Computed values

compound; space group; case; theory; result; lab value
Li3Cr2Os3O12; R3; -; DFT (r2SCAN); volume 9.8 Å³ per atom; -
RhI3 (rhodium iodide); C2/m; no spin; r2SCAN+rVV10; energy of formation -0.36 eV per atom; RhI3 (C2/m): formation enthalpy = -0.434 eV/atom (298 K)
Ni3PbC (nickel lead carbide); Pm-3m; -; DFT (r2SCAN); volume 12.0 Å³ per atom; -
RbVCl3 (rubidium vanadium chloride); P63/mmc; -; r2SCAN+rVV10; "largest atomic moment 2.36 μB; magnetisation 0.00 T; lead of parallel spins over the best other order -173 meV per magnetic atom"; ordered moment = 2.31 μB (for V, extrapolated to 0 K, by neutron scattering)